ordered Mg<sub>0.5</sub>Zn<sub>0.5</sub>O (R-3m), point defect In<sub>Mg</sub>, -1.6% biaxial strain in the (0001) plane (cubic {111}), 1 in 7 substituted by GGA-PBE → a-axis length 2.993 Å, cell parameter along the c axis 15.34 Å, average nearest-neighbor distance at the 6-coordinate dopant site 2.205 Å, ΔV<sub>atom</sub>/V<sub>atom</sub> 2.645 %
TiO2 (C2) by LDA+U → theoretical largest gap near E<sub>F</sub> 3.857 eV, theoretical ε(lowest unoccupied) − ε(highest occupied) 3.857 eV; vs lab value: TiO2 (TiO2(B)): band gap 3.0 eV (n-type)
CoCuBaAs<sub>2</sub>(100) surface (I-4m2), 8.3-Å-thick slab by GGA-PBE → average nearest-neighbor distance 2.535 Å, film thickness (nucleus to nucleus) 6.806 Å, separation of the closest pair of atoms 2.271 Å
RuWTa<sub>2</sub>(110) surface (P4/mmm), 4.5-Å-thick slab by GGA-PBEsol → average nearest-neighbor distance 2.576 Å, film thickness (nucleus to nucleus) 2.153 Å, separation of the closest pair of atoms 2.560 Å
CSi3 (R3m), (11-20) surface, 6.7 Å film by GGA-PBEsol → E<sub>vac</sub> − E<sub>F</sub> 4.81 eV
fluorite-type lutetium dihydride (Fm-3m), point defect F<sub>H</sub>, on 1 of 16 sublattice sites by GGA-PBEsol → density of states within about 0.4 eV of the Fermi energy 0.207 states/eV per atom
wurtzite aluminum nitride (P6<sub>3</sub>mc) by SevenNet-0+D3(BJ) (machine-learned potential) → average volume per atom 10.4 Å^3/atom; vs lab value: volume 10.43 Å³/atom (diffraction)
ordered Cd<sub>0.25</sub>Zn<sub>0.75</sub>S<sub>0.75</sub>Se<sub>0.25</sub> (R3m) by r2SCAN meta-GGA → average volume per atom 21.7 Å^3/atom